* cubic MgMo₅Se₈ in F4̄3m: AM05 cell volume per atom 21.1 A^3/atom
* hcp iron in P6₃/mmc, ε_[11̄00] = +3%, uniaxial: HSE cell volume per atom 9.8 A^3/atom [expt.: unstrained Fe (Im-3m): volume = 11.70 Å³/atom (8 K, diffraction)]
* orthorhombic carbon disulphide (CS₂) in Pbcn: rVV10 cell volume per atom 25.3 A^3/atom
* HgZn3S2Se2 in R3m, +2% biaxial strain in the (0001) plane: r²SCAN cell volume per atom 23.2 A^3/atom
* triclinic C₈H₈O₂Te₂ in P1̄, under an applied pressure of 1.5 GPa: HSE06+D3(BJ) cell volume per atom 10.4 A^3/atom
* monoclinic C₁₈H₁₀Br₂O₂S₂ in P2₁/c: r²SCAN+D3(BJ)-ATM cell volume per atom 11.8 A^3/atom
* tetragonal MgYAu₂ in P4/mmm: r²SCAN cell volume per atom 20.4 A^3/atom
* tetragonal VMo₈ in I4/mmm: r²SCAN cell volume per atom 15.4 A^3/atom